Simulation summary

ordered PbTe0.5S0.5 in R-3m, no. 166 (uniaxially strained by +1% along [11-20]) was studied in DFT-PBEsol, where its total energy per atom referenced to zero strain equals 0.456 meV atom⁻¹ and its σ (uniaxial, tension positive) equals 0.539 GPa.

Within WC, intermetallic FePd in R-3m, no. 166 (biaxial ε_∥ = -2%, (10-10) plane) is found to have a total magnetic moment per atom of 1.61 μ_B/atom. As measured, unstrained FePd (disordered fcc, Fm-3m) has a saturation moment per atom of 1.5 μB (298 K, atomically disordered).

Within PET-OMat-S (machine-learned potential), RuMoN2 in R-3m is found to have a volume of 9.8 A^3/atom.

Within PET-MAD-S 1.6 (machine-learned potential), PtAs2 (platinum arsenide) in P-3m1, no. 164 (remark: doubtful: it includes the strain energy of another functional's geometry) is found to have an enthalpy of formation of -0.20 eV atom⁻¹. In the lab, PtAs2 (Pa-3) shows a formation enthalpy of -176 kJ/mol, or -0.607 eV per atom (give or take 0.051, at 298 K, from decomposition pressures by torsion effusion).